formula; space group; system; theory; remark; result; experiment
manganese telluride; Fm-3m, No. 225; -; r2SCAN meta-GGA; -; Debye temperature derived from elastic moduli 252.1 K; MnTe (hexagonal, P63/mmc): Debye temperature = 160 K
In2GaAlO6; Cm, No. 8; -3.6% biaxial strain in the (100) plane, other dimensions held; mBJ; -; harmonic average of the effective mass of holes over crystal directions 1.829 m_0; -
ScGaAl2N4; Pm, No. 6; +5.4% shear strain between [001] and [010]; HSE06 hybrid DFT; -; calculated bandgap energy 4.34 eV; -
strontium carbide-II; -; -3% uniaxial strain along [001]; DFT (PBE); -; "a 7.067 angstrom; lattice constant b 4.551 angstrom; unit cell dimension c 7.658 angstrom; crystallographic density D_x 3.169 g/cm3; mean nearest-neighbour distance 1.760 angstrom; shortest center-to-vertex distance in the Sr coordination polyhedron 2.759 angstrom"; "SrC2 (C2/c): a = 7.045, b = 4.468, c = 7.684 Å (powder X-ray diffraction, on the paper's own axes); unstrained SrC2 (I4/mmm): density = 3.19 g/cm³ (pycnometry)"
Cd2TiSnO6; R3, No. 146; +2% biaxial strain in the (0001) plane, other dimensions held; DFT (PBEsol); -; calculated bandgap energy 1.94 eV; -
SnPtS4; C2/m, No. 12; -; LDA (VWN); doubtful; harmonic average of the effective mass of holes over crystal directions 0.558 m_0; -
Pb3HfSn2O9; P4/mmm, No. 123; at 10 GPa; DFT (PBE); -; change in cell volume -5.569 %; -
PdNi; Pmmn, No. 59; no spin; r2SCAN meta-GGA; doubtful; electronic density of states near the Fermi level (within about 0.4 eV) 1.883 states/eV per atom; -
GeSi2O6; C222, No. 21; -; DFT-LDA; -; CBM effective mass 0.54 m_0; -
cooperite (platinum(II) sulfide); -; +0.75% biaxial strain in the (001) plane; PBE0@PBE; -; calculated bandgap energy 2.35 eV; PtS (tetragonal, B17, P42/mmc): band gap = 0.64 eV (polycrystal, thermal gap, p-type)
Li2TaNbO6; R-3, No. 148; -1.5% uniaxial strain along [1-100]; DFT (PBE); doubtful; CBM effective mass 0.63 m_0; -
Sc2Mn2Fe2O9; P2_1/c, No. 14; -; PBE+U; -; volume per atom 12.1 Å³ per atom; -
PtPd2NiSi4; Pm, No. 6; -0.75% biaxial strain in the (001) plane; DFT-LDA; -; "electronic density of states near the Fermi level (within about 0.2 eV) 0.301 states/eV per atom; strain energy 1.262 meV per atom; mean in-plane stress σ_∥ (positive = tensile) -2.006 GPa"; -
Nb4S6SeTe; P3m1, No. 156; on the lattice of Mo4S6SeTe; PBE+D3(BJ); doubtful; electronic density of states near the Fermi level (within about 0.4 eV) 0.722 states/eV per atom; -
SrHg2Si2; Imm2, No. 44; +2.4% biaxial strain in the (001) plane; SevenNet-l3i5 (machine-learned potential); -; volume per atom 23.9 Å³ per atom; -
B2 CoTi; Pm-3m, No. 221; -; DFT (PBEsol); without LO-TO splitting; highest Γ-point phonon frequency 238 cm-1; -
Ti4TaC5; R-3m, No. 166; -; PET-OMat-S (machine-learned potential); -; "polycrystalline shear modulus in the Voigt-Reuss-Hill approximation 175.8 GPa; E_Hill 429.7 GPa; elastic stiffness constant C11 492.3 GPa; elastic stiffness constant C12 140.7 GPa; elastic stiffness constant C13 147.5 GPa; elastic stiffness constant C33 465.4 GPa"; -
germanium monosulfide; Cmcm, No. 63; -; HSE06@PBE; -; calculated bandgap energy 0.86 eV; GeS (orthorhombic layered alpha-GeS, Pnma): band gap = 1.69 eV (0 K, optical absorption)
MnFe2Ni; P3m1, No. 156; -; DFT (PBE); doubtful; volume per atom 10.7 Å³ per atom; -
CdZn2S3; R3, No. 146; +2% biaxial strain in the (0001) plane; HSE06@PBE; -; calculated minimum direct band gap 2.570 eV; -
ScGeSbTe4; Cccm, No. 66; -; SevenNet-0 (machine-learned potential); -; bulk modulus K 40 GPa; -
PdPt2NiSi4; Pm, No. 6; -; MACE-MPA-0 (machine-learned potential); -; lowest optical phonon frequency at Γ (imaginary shown as negative) 62.67 cm-1; -
Ni2ZnP2O8; Fddd; -; PBE+U; -; maximum spin magnetic moment on a single atom 1.790 μ_B; -
Mn3Cu3SbP2; P-6, No. 174; -; MACE-MPA-0 (machine-learned potential); not the ground state; "polycrystalline shear modulus in the Voigt-Reuss-Hill approximation 27.35 GPa; E_Hill 72.46 GPa; elastic stiffness constant C11 112.9 GPa; elastic stiffness constant C12 62.92 GPa; elastic stiffness constant C13 40.23 GPa; elastic stiffness constant C33 109.7 GPa"; -